Compound  Symmetry  System  measured  Functional  Result
FeNbO₄  No. 14  -  FeNbO4 (P2/c): volume = 10.82 Å³/atom (diffraction)  r2SCAN+U  volume per atom 11 Å^3/atom
FrNb₃O₈  No. 11  temperature: 300  -  Boltzmann equation in the hybrid HSE06  average κL at 300 K (HSE06, BTE) 0.89 W m-1 K-1; lowest directional lattice thermal conductivity at 300 K from the Boltzmann transport equation with HSE06 0.39 W m-1 K-1; κph anisotropy ratio (max/min, 300 K, HSE06-BTE) 3.14; average phonon linewidth-to-frequency ratio at 300 K from the Boltzmann transport equation with HSE06 4.08 %; κC/(κP + κC) at 300 K (phonon BTE, HSE06) 29.44 %
LiMgTa₂S₄Cl  No. 188  -  -  r²SCAN  volume per atom 17 Å^3/atom
K₃Bi₂V₃O₁₂  No. 15  -  -  r²SCAN  heat of formation -2.3 eV/atom
ZnBe₂N₂  No. 139  -  -  r2SCANh  theoretical min. direct gap 3.93 eV; mass density 3.69 g/cc; decomposition energy (negative if stable) 38 meV per atom
Ca₅P₈  No. 12  -  -  r²SCAN  theoretical energy band gap 1.4 eV
K₃Mn₂O₈  No. 166  -  -  GGA-PBEsol  theoretical energy band gap 0.0 eV
NiTa₂O₆  No. 60  -  -  r2SCANh  theoretical min. direct gap 4.06 eV; mass density 8.61 g/cc; decomposition energy (negative if stable) 10 meV per atom
In₄Se₃  No. 58  -  -  r²SCAN  mass density 5.77 g/cc; decomposition energy (negative if stable) 18 meV per atom; atomisation energy per atom 3.02 eV/atom
CaTi₂O₅  No. 63  -  -  TASK  theoretical difference between the minimum direct gap and the fundamental gap with the TASK functional 0.05 eV
Ag₂Sn(112̄2)  No. 164  -  -  r2SCAN+rVV10  WF 4.2 eV
PaSn4  P4/mmm  -  -  r²SCAN  maximum on-site magnetic moment 0.58 μB; volume magnetization μ0M 0.00 T; abs(P(EF)) 0.00 %